Simulation summary

Crystal  Space group  Case  measured  Functional  Remark  Result
CaMg<sub>2</sub>AsSb  P3m1  (11-20) surface, 6.7 Å slab  -  DFT-HSE06  -  E<sub>surf</sub> 0.76 J/m2
FeAl  Imma  -  FeAl (Pm-3m): ordered moment = 0 μB (for Fe)  DFT-PBEsol  -  electronic density of states near the Fermi level (within about 0.4 eV) 0.848 states/eV per atom; spin polarization ratio near the Fermi energy -24.16 %; largest on-site spin moment 1.760 Bohr magnetons
BaCuSeF  P4/nmm  (100) surface, 8.3 Å slab  -  DFT-HSE06  -  mean nearest-neighbour distance 2.481 Å; z<sub>max</sub> − z<sub>min</sub> of the slab's atomic positions 6.770 Å; separation of the closest pair of atoms 2.391 Å
VGaO<sub>3</sub>  Cmcm  (010) surface, 12.1 Å slab  -  LDA+U  not the ground state  magnetic moment 0.40 μ_B/atom
ordered GaP<sub>0.4</sub>Sb<sub>0.6</sub>  Imm2  (100) surface, 6.2 Å slab  -  PBEsol+D3(BJ)  -  EA 4.70 eV
CaMnRuGe<sub>2</sub>  I-4m2  -  -  PBEsol+DMFT  -  largest long-lived d-shell local moment in the paramagnetic state 2.923 Bohr magnetons; largest instantaneous d-shell magnetic moment 3.220 Bohr magnetons
Ti2MoAlC2  P63mc  neutral Al vacancy, 48-atom cell, from the pure elements  -  r2SCAN+SOC  doubtful: it includes the strain energy of another functional's geometry  E<sub>f</sub> 3.17 eV
MgPd<sub>8</sub>  I4/mmm  -  -  DFT-r2SCAN  -  average volume per atom 15.0 Å^3/atom
Zr<sub>3</sub>SiO<sub>8</sub>  I-42m  N on the O site (4-fold site), 1/32 substitution  -  PBE0  doubtful  calculated max. energy gap near E<sub>F</sub> 2.933 eV
Al<sub>2</sub>Cu  -  (010)-cut slab, ≈8-Å-thick layer, film plane {110} in the underlying cubic frame  -  DFT-r2SCAN  doubtful  electronic density of states near the Fermi level (within about 0.2 eV) 0.269 states/eV per atom
GaAlSeS  P3m1  2D form, layer number N = 1  -  DFT (LDA)  doubtful  EA 3.64 eV
ordered Zr<sub>0.5</sub>Ti<sub>0.5</sub>O<sub>2</sub>  P-42<sub>1</sub>m  (100) surface, 7.1 Å slab  -  OFR2  doubtful: it includes the strain energy of another functional's geometry  E<sub>surf</sub> 1.14 J/m2
orthorhombic IrSi  -  (010) surface, 9.7 Å slab  -  DFT (LDA)  -  electronic density of states near the Fermi level (within about 0.2 eV) 0.525 states/eV per atom
YI<sub>3</sub>  -  neutral vacant Y site in a sheet, 32 atoms per supercell  -  DFT-HSE06  doubtful  EA 6.16 eV
Sr<sub>2</sub>ScSbO<sub>6</sub>  P2<sub>1</sub>/c  (010) surface, 5.7 Å slab  -  DFT-r2SCAN  -  calculated lowest direct band-gap energy E<sub>dir</sub> 3.130 eV
Ti2IrPdCu2Al2  P-4m2  Fe substituting for Pd, 1 in 4  -  DFT-PBEsol  -  electronic density of states near the Fermi level (within about 0.4 eV) 0.595 states/eV per atom